DFT results

crystal & symmetry & system & theory & remark & volume per atom [A^3/atom] & experiment \\
\hline
MgScNO & P4/mmm & at 6 GPa & WC & - & 10.2 & - \\
zinc blende GaN & No. 216 & under uniaxial strain of -3% in the [111] direction & Tersoff (force field) & - & 11.2 & unstrained GaN (P63mc): volume = 11.52 Å³/atom (diffraction) \\
PdS$_{4}$Se$_{2}$Ta$_{2}$ & No. 12 & - & r²SCAN+D3(BJ) & - & 20.2 & - \\
ClI$_{2}$Rb$_{3}$ & No. 164 & - & AM05 & - & 46.3 & - \\
intermetallic La$_{2}$Rh$_{2}$Ag & No. 10 & - & r²SCAN & - & 23.7 & - \\
S$_{2}$TeZn$_{3}$ & No. 24 & ε$_{biax}$ = +1% in the (001) plane & GGA-PBEsol & - & 19.9 & - \\
intermetallic TiNbMoAl & No. 99 & - & LAK & - & 17.0 & - \\
barium calcium fluoride (BaCa$_{2}$F$_{6}$) & No. 71 & - & r²SCAN+rVV10 & - & 15.3 & - \\
As$_{4}$BeCdGe$_{2}$ & No. 82 & - & r²SCAN & - & 22.5 & - \\
NaLi2BrI2 & I4/mmm & at 4 GPa & GGA-PBEsol & - & 22.7 & - \\
Al$_{2}$Ga$_{3}$N$_{3}$O$_{3}$ & No. 25 & - & r²SCAN50 & - & 11.6 & - \\
intermetallic Co$_{3}$Al$_{2}$ & No. 166 & - & MACE-MPA-0 (machine-learned potential) & - & 12.7 & - \\
OSe$_{5}$Zn$_{6}$ & No. 6 & - & AM05 & - & 20.4 & - \\
Al$_{7}$As$_{2}$InN$_{5}$P & No. 6 & - & GGA-PBEsol & - & 14.7 & - \\
intermetallic Zr$_{4}$Mo$_{4}$Al$_{3}$Ga & No. 38 & ε$_{biax}$ = +1.2% in the (001) plane & HSE & - & 18.2 & - \\
GeSi$_{2}$ & No. 164 & 0.5 GPa & GFN1-xTB (tight binding) & - & 22.6 & - \\
Nb2GaAl3 & R-3m & - & HISS & - & 15.4 & - \\
TiNbMoPt & F-43m & - & r²SCAN & - & 16.1 & - \\
HfReSn2S8 & C2/m & - & PET-MAD-S 1.6 (machine-learned potential) & - & 22.9 & - \\
Au$_{2}$ClCs$_{4}$H & No. 10 & - & HISS & - & 44.1 & - \\
AsLa$_{2}$PZn$_{2}$ & No. 12 & - & r²SCAN & - & 21.7 & - \\
AsNNbTa & No. 7 & - & HSE & - & 16.2 & - \\
niobium molybdenum aluminum carbide (Nb$_{2}$MoAlC$_{2}$) & No. 186 & - & r²SCAN & - & 13.0 & - \\
indium scandium aluminum nitride (InScAlN$_{3}$) & No. 12 & - & MACE-MPA-0 (machine-learned potential) & - & 11.0 & - \\
intermetallic TiNb$_{5}$ & No. 65 & - & SevenNet-l3i5 (machine-learned potential) & doubtful: it relaxed to a cell whose proportions differ from the given one's by over 8% & 18.1 & - \\
potassium lutetium telluride (KLuTe$_{2}$) & No. 166 & - & PET-OMAD-S+D3(BJ) (machine-learned potential) & - & 31.5 & - \\
Al$_{5}$As$_{4}$In$_{2}$P$_{3}$ & No. 160 & - & GGA-PBEsol & - & 23.2 & - \\
Al$_{2}$In$_{4}$NSb$_{5}$ & No. 6 & - & HSEsol & - & 28.3 & - \\
rubidium silver titanium selenide (Rb$_{2}$Ag$_{2}$TiSe$_{4}$) & No. 21 & - & optB88-vdW & - & 29.4 & - \\
intermetallic ScTi$_{3}$Ag$_{4}$ & No. 107 & - & MACE-MPA-0 (machine-learned potential) & - & 17.9 & - \\
AuAsTe4 & C2/m & +0.75% uniaxial strain along [100] & r²SCAN & - & 27.0 & - \\
B3As2Sb & I-4m2 & -2% biaxial strain in the (001) plane & GGA-PBEsol & - & 14.5 & - \\